C18H20Ag2N8 (#2) / r²SCAN+rVV10 / volume 9.7 Å³/atom; vs experimental value: volume = 10.81 Å³/atom (273 K, diffraction)
ordered Zr0.5Ti0.5Au2 (#123) / r2SCAN / volume 17.9 Å³/atom
Ta2VMn intermetallic (#123) / r2SCAN / volume 14.9 Å³/atom
zirconium copper germanide (Zr3Cu4Ge6) (#139) / r2SCAN / volume 16.0 Å³/atom